Simulation summary

compound & symmetry & case & method & remark & result & measured \\
\hline
trigonal LiZnAlF₆ & P312 & - & DFT (PBEsol) & - & harmonic mean of the directional hole effective masses 1.950 m_0; Hill-averaged shear modulus GH 47.51 GPa; Hill-averaged Young's modulus 122.4 GPa; second-order elastic constant C11 160.5 GPa; second-order elastic constant C13 67.67 GPa & - \\
monoclinic WCrB₈ & C2/m & -4.5% biaxial strain in the (100) plane & r2SCAN meta-GGA & - & N(E) within ~0.2 eV of EF 0.087 states/eV per atom & - \\
tetragonal HgBa₂MnO₄ & P4/mmm & - & RPBE+U & - & N(E) within ~0.2 eV of EF 0.145 states/eV per atom; near-EF spin polarization 81.94 %; maximum local spin moment 3.118 Bohr magnetons & - \\
hexagonal Ag₄MgGe & P6̄m2 & - & SevenNet-l3i5 (machine-learned potential) & - & average volume per atom 18 Å³ per atom & - \\
orthorhombic ordered PtSn₀.₅Si₀.₅ & Pmn2₁ & +2% biaxial strain in the (001) plane, other dimensions held & PET-OMAD-S (machine-learned potential) & - & energy relative to the unstrained structure 13.69 meV per atom; mean biaxial stress (tension positive) 6.127 GPa & - \\
chalcopyrite CuInS₂ & - & +1.5% uniaxial strain along [110] & DFT (PBEsol) & - & energy relative to the unstrained structure 0.927 meV per atom; uniaxial stress σ (positive in tension) 1.071 GPa & - \\
monoclinic ordered Sc₀.₅In₀.₅N & C2/m & - & RPBE & doubtful & harmonic mean of the directional hole effective masses 0.609 m_0 & - \\
orthorhombic TiTaSiGe & Pmmn & +1.2% biaxial strain in the (100) plane & r2SCAN meta-GGA & - & average volume per atom 16 Å³ per atom & - \\
orthorhombic Li₂CoCl₄ & Cmmm & - & DFT (PBE) & - & maximum local spin moment 2.548 Bohr magnetons & ordered moment 2.1 μB (for Co, 1.5 K, zero-field neutron powder diffraction) \\
orthorhombic HfGeO₄ & Cmmm & - & MACE-MPA-0 (machine-learned potential) & - & formation energy from the elements -2.7 eV/atom & - \\
orthorhombic MnCoNi₂ & Pmmm & - & DFT (PBE) & not the ground state & average volume per atom 11 Å³ per atom & - \\
awaruite (Ni₃Fe) & - & - & EAM (force field) & - & average volume per atom 11 Å³ per atom & volume 11.14 Å³/atom (diffraction) \\